According to DFT (r2SCAN), NiCd₄ in I4/mmm, tetragonal has a formation enthalpy of 0.1 eV/atom.
At the PBE+D3(BJ) level, SnReS₂Se₂ in P3m1, trigonal shows a formation enthalpy of -0.2 eV/atom.
According to DFT-PBEsol, YSc3InN5 in Cm has a formation enthalpy of -1.6 eV/atom.
According to DFT-PBE, Li₂Be₂CTe in P4mm, tetragonal has a formation enthalpy of -0.1 eV/atom.
According to DFT (r2SCAN), ZnIn₅ in R32, rhombohedral has a formation enthalpy of 0.1 eV/atom.
According to revPBE, LaFeIn₂ in Cmmm, orthorhombic has a formation enthalpy of -0.1 eV/atom.
According to PET-OMAD-S (machine-learned potential), SrMg₂PAs in P4mm, tetragonal has a formation enthalpy of -0.8 eV/atom.
According to TPSS, ordered Mg₀.₂₅Cd₀.₂₅Zn₀.₅O in P1, triclinic (remark: doubtful: it includes the strain energy of another functional's geometry) has a formation enthalpy of -1.6 eV/atom.
At the DFT (LDA) level, ordered PbSnS₁.₅Se₀.₅ in Cm, monoclinic shows a formation enthalpy of -0.6 eV/atom.
At the PBE+U level, Mn₃Pb₂O₉ in Cc, monoclinic shows a formation enthalpy of -1.5 eV/atom.
At the SevenNet-0 (machine-learned potential) level, Ba3SrZr2Nb2O12 in I4mm shows a formation enthalpy of -3.0 eV/atom.
At the DFT-PBE level, PbCaRu₂O₆ in I4̄2m, tetragonal shows a formation enthalpy of -1.4 eV/atom.
At the r²SCAN+D3(BJ) level, 1T-PtS2 in P-3m1 shows a formation enthalpy of -0.5 eV/atom. In the lab, PtS2 (P-3m1) shows a formation enthalpy of -110 kJ/mol, or -0.381 eV per atom (at 298 K).
At the DFT-PBE level, MnCoSb₂As₂ in Pm, monoclinic shows a formation enthalpy of -0.2 eV/atom.
At the DFT (LDA) level, Sr₂InTaO₆ in I4/m, tetragonal (remark: doubtful: it includes the strain energy of another functional's geometry) shows a formation enthalpy of -3.1 eV/atom.
According to DFT (LDA), Pb3C2Ge in P3m1 (remark: doubtful: it includes the strain energy of another functional's geometry) has a formation enthalpy of 1.2 eV/atom.
According to WC, HfWB in P3m1, trigonal has a formation enthalpy of -0.2 eV/atom.
At the DFT-PBE level, GePN3 in Amm2 (remark: doubtful) shows a formation enthalpy of -0.1 eV/atom.
According to MACE-MPA-0 (machine-learned potential), ordered Hf₀.₂₅Zr₀.₂₅Ti₀.₅O₂ in P4̄m2, tetragonal has a formation enthalpy of -3.3 eV/atom.
According to revPBE, ordered W₀.₅Mo₀.₅Te₂ in P6̄m2, hexagonal (remark: doubtful: it includes the strain energy of another functional's geometry) has a formation enthalpy of -0.2 eV/atom.
According to SevenNet-l3i5+D3(BJ) (machine-learned potential), SnTi₂O₆ in C2, monoclinic has a formation enthalpy of -2.4 eV/atom.
At the DFT-PBEsol level, Zr₃TiZnAl₃ in Pm, monoclinic (remark: doubtful: it includes the strain energy of another functional's geometry) shows a formation enthalpy of -0.4 eV/atom.
According to DFT (r2SCAN), NbCrAlC in P6₃mc, hexagonal has a formation enthalpy of -0.3 eV/atom.
According to DFT-PBE, vacancy-ordered double perovskite Cs2PbCl6 in Fm-3m has a formation enthalpy of -1.4 eV/atom.